DFT results

compound, space group, case, functional, remark, result, experiment
CuSn4, #125, -, HSE06 hybrid DFT, -, density of electronic states g(E) within roughly 0.2 eV on either side of the Fermi level 0.376 states/eV per atom, -
Al5P4As, Cm, "(010) surface, 5.8 Å film", HSE06 hybrid DFT, -, computed band-gap energy 1.05 eV, -
Y6Ta12ON23, #8, -, vdW-DF-cx, -, density of electronic states g(E) within roughly 0.4 eV on either side of the Fermi level 0.186 states/eV per atom, -
OsCl4, #65, -, r²SCAN-L, -, largest local magnetic moment (spin contribution) 1.333 μB, -
Rh4PdAl5, P4/mmm, "neutral Pd vacancy, 40-atom cell", r2SCAN meta-GGA, -, density of electronic states g(E) within roughly 0.4 eV on either side of the Fermi level 0.282 states/eV per atom, -
rhombohedral BiI3, R-3, -, rVV10, -, atomic volume 43.0 A^3/atom, volume = 42.23 Å³/atom (diffraction)
Mn4GaGe3, #146, "neutral Mn vacancy (V_Mn) (next to 2 Ga, 5 Ge and 6 Mn), 32-atom cell, chemical potentials of the pure elements", MACE-MPA-0 (machine-learned potential), -, formation energy 0.85 eV, -
RbK2PtO4(100) surface, #119, thickness t = 12.7 Å, r2SCAN meta-GGA, -, density of electronic states g(E) within roughly 0.2 eV on either side of the Fermi level 1.460 states/eV per atom, -
AlAs, P42/mnm, "Ge substituting for As, 1 in 16", HSE06 hybrid DFT, doubtful: it includes the strain energy of another functional's geometry, ΔE_sub 2.42 eV, -
YSi3, #139, "vanadium substituting for Y (site 2 of 2), 1 of 8 replaced", HSE06 hybrid DFT, doubtful, ΔE_sub 2.48 eV, -
AgBSe2, -, "Al substituting for B (Al_B) in a sheet, 1 of 8 replaced", r²SCAN+D3(BJ), doubtful: it includes the strain energy of another functional's geometry, ΔE_sub -1.66 eV, -
MoReS4, #6, "ultrathin sheet, 1-layer slab", HSEsol, -, computed minimum vertical band gap 1.275 eV; reciprocal of the direction-averaged inverse hole effective mass 0.993 m0, -
CuHgF5, #12, "Ag substituting for Hg (Ag_Hg), 1 of 4 replaced", DFT (PBEsol), -, density of electronic states g(E) within roughly 0.4 eV on either side of the Fermi level 0.243 states/eV per atom; DOS spin polarization near E_F 3.23 %; total spin moment per cell 0.944 μB; largest local magnetic moment (spin contribution) 0.818 μB, -
Zr3PdZn2, #123, "neutral Pd vacancy (V_Pd), 24-atom cell, chemical potentials of the pure elements", optB88-vdW, doubtful: it includes the strain energy of another functional's geometry, formation energy 2.21 eV, -
Sc5Pt4Zn(110) surface, #123, thickness t = 9.4 Å, PET-OMat-S (machine-learned potential), -, surface energy γ 1.16 J/m², -
rhombohedral KNbO3, R3m, "H substituting for O, 1 in 21", DFT (PBEsol), -, ΔE_sub 3.74 eV, -